Simulation summary

We ran SevenNet-0 (machine-learned potential) on orthorhombic Ti-Zn-Ni compound TiZnNi6 in Cmmm and found that its atomic volume is 12 Å³/atom.

When BaB2SiS6 in P1 is calculated with vdW-DF3-opt1, the atomic volume is 19 Å³/atom.

When tetragonal tungsten trisulfide (WS3) in P4/ncc is calculated with rev-vdW-DF2, the atomic volume is 24 Å³/atom.

We ran r2SCAN on rhombohedral Al5AsP3Sb in R3m and found that its atomic volume is 23 Å³/atom.

When As4S5 in P21/m (at 1 GPa) is calculated with r2SCAN+D3(BJ), the atomic volume is 24 Å³/atom. When As4S5 (P21/m) at ambient pressure is measured, the volume is 25.16 Å³/atom (diffraction).

When orthorhombic SSeSi in Ima2 is calculated with rVV10 (remark: doubtful: it relaxed to a cell whose proportions differ from the given one's by over 8%), the atomic volume is 27 Å³/atom.

We ran r2SCAN on orthorhombic Au2Cs2SSe3 in Amm2 and found that its atomic volume is 32 Å³/atom.

When trigonal SrCr2Sb2 (strontium chromium antimonide) in P-3m1 is calculated with LDA, the atomic volume is 25 Å³/atom.

When tetragonal IrAlO4 (iridium aluminum oxide) in I41md is calculated with rMS-RPBEl, the atomic volume is 10 Å³/atom.

When BeZnSeTe in P3m1 (at 1.5 GPa) is calculated with PET-OMat-S (machine-learned potential), the atomic volume is 23 Å³/atom.

We ran OFR2 on trigonal Y3Zr2N4 (yttrium zirconium nitride) in P-3m1 and found that its atomic volume is 15 Å³/atom.

When tetragonal GeIn2S in I-42d is calculated with PBEsol, the atomic volume is 27 Å³/atom.

When MgHg3Te4 in P-43m is calculated with LDA, the atomic volume is 33 Å³/atom.

When SrAgO2 in C2/m (-1.2% uniaxial strain along [001]) is calculated with PET-MAD-S 1.6 (machine-learned potential), the atomic volume is 15 Å³/atom.

We ran HSE06 on rhombohedral ordered Mg0.4Cd0.6Te in R3m and found that its atomic volume is 35 Å³/atom.

We ran LDA on AlB2-type calcium disilicide (at 2.5 GPa) and found that its atomic volume is 19 Å³/atom. Measurements on CaSi2 (P-3m1) at ambient pressure find a volume of 22.25 Å³/atom (diffraction).

When ScRhNiCd in F-43m is calculated with HSE06, the atomic volume is 16 Å³/atom.

We ran TM on cubic Mg4OTe3 in P-43m and found that its atomic volume is 26 Å³/atom.

When monoclinic Ba4YLu3O10 (barium yttrium lutetium oxide) in C2 is calculated with r2SCAN, the atomic volume is 18 Å³/atom.

We ran PBE0+SOC on monoclinic Mg2PbSSe2 in C2/m and found that its atomic volume is 22 Å³/atom.

When tetragonal GaAl2As3 (gallium aluminum arsenide) in I-4m2 (-2.4% biaxial strain in the (110) plane) is calculated with PET-OMAD-S (machine-learned potential), the atomic volume is 22 Å³/atom.

When Mg2STe in P3m1 (at 2 GPa) is calculated with LDA, the atomic volume is 26 Å³/atom.

We ran N12 on tetragonal Fe2Sb (iron antimonide) in P4/nmm and found that its atomic volume is 15 Å³/atom.

When trigonal SrPb2Te3 (strontium lead telluride) in P-3m1 is calculated with MS0, the atomic volume is 36 Å³/atom.

When CaBrF in F-43m is calculated with r2SCAN+D3(BJ)-ATM, the atomic volume is 22 Å³/atom.

When Ba2Cd3AgGe4 in C222 is calculated with vdW-DF3-opt1, the atomic volume is 24 Å³/atom.

When cubic BaWF6 (barium tungsten fluoride) in Fm-3m is calculated with PET-MAD-S 1.6 (machine-learned potential), the atomic volume is 24 Å³/atom.

We ran PBEsol on tetragonal CdClFrI2 in P4/mmm and found that its atomic volume is 37 Å³/atom.

We ran PBEsol+D4 on tetragonal Al2As3In2P in P-4m2 (+1% biaxial strain in the (110) plane) and found that its atomic volume is 24 Å³/atom.

We ran TPSS on tetragonal Mg-Ag-Cu compound MgAgCu2 in I4/mmm and found that its atomic volume is 15 Å³/atom.

We ran r2SCAN on InGa3P3As in R3m (-1% biaxial strain in the (0001) plane) and found that its atomic volume is 22 Å³/atom.

When trigonal BaO8P2Ti in P-3m1 is calculated with HSE06, the atomic volume is 14 Å³/atom.